PBEsol predicts that HfRuCoNi (F-43m) (on the lattice of TiRuCoNi) has an electronic density of states near the Fermi level (within about 0.2 eV) of 0.733 states/eV per atom, an average Fermi velocity of 2.002 10⁵ m/s, a DOS spin polarization near E$_{F}$ of -51.01 % and a highest spin magnetic moment among all atomic sites of 1.736 Bohr magnetons. rigid-ion Morse (force field) predicts that Ti2GeO6 (C2) (remark: doubtful) has a lowest Γ-point phonon frequency excluding acoustic modes (imaginary reported as negative) of 13.84 cm^-1. PBE predicts that thortveitite (scandium disilicate) (C2/m, no. 12) (+1% (001) biaxial strain) has a maximum first-shell Si–neighbour separation r$_{max}$ of 1.649 Å and a (001) out-of-plane strain of -0.979 %. WC gives LiAg2Tl (I4/mmm) an electronic density of states near the Fermi level (within about 0.2 eV) of 0.317 states/eV per atom. PBE gives A15 trichromium silicide (P = 4 GPa) an electronic density of states near the Fermi level (within about 0.2 eV) of 0.696 states/eV per atom. MACE-MPA-0 (machine-learned potential) predicts that K$_{3}$Re$_{2}$OBr$_{10}$ (I4/mmm, no. 139) has a volume of 33.4 Å^3/atom. PBEsol gives MgCdNF (P3m1) (-1.5% biaxial strain in the (0001) plane) an energy difference ΔE with respect to the unstrained lattice of 2.832 meV per atom and a mean biaxial stress (tension positive) of -1.915 GPa. PBEsol gives HfFe3 (R-3m) a volume of 13.2 Å^3/atom. HSE06 gives HfSnSe$_{4}$ (P$\bar{3}$m1, no. 164) (P = 6 GPa) a calculated direct band gap of 1.480 eV. GW (G0W0 from PBEsol) gives GaAl$_{3}$N$_{4}$ (P3m1, no. 156) (-0.5% (0001) biaxial strain) a calculated bandgap of 4.86 eV. In experiments on Al0.75Ga0.25N (alloy, wurtzite, P63mc), the band gap is 5.25 eV (film, 300 K, deep-UV photoluminescence). LDA predicts that Cu3Au-type Pt$_{3}$In (+0.8% (111) biaxial strain) has a volume of 15.8 Å^3/atom. As measured, unstrained Pt3In (Pm-3m) has a volume of 15.86 Å³/atom (diffraction). GFN1-xTB (tight binding) gives BeGa$_{2}$O$_{4}$ (P2$_{1}$/m, no. 11) (+2.4% (001) biaxial strain) a volume of 12.1 Å^3/atom. LDA predicts that RuCoNi (I4mm, no. 107) (remark: doubtful: it includes the strain energy of another functional's geometry) has a formation enthalpy of 0.14 eV/atom. PBE gives NbWO$_{4}$ (Cmmm, no. 65) a maximum first-shell W–neighbour separation r$_{max}$ of 2.054 Å. PBEsol gives GeTiO4 (I41md) a calculated direct band gap of 1.133 eV. GLLB-SC gives antifluorite sodium selenide (+2% equibiaxial strain in (110), other strain components zero) a calculated bandgap of 4.67 eV.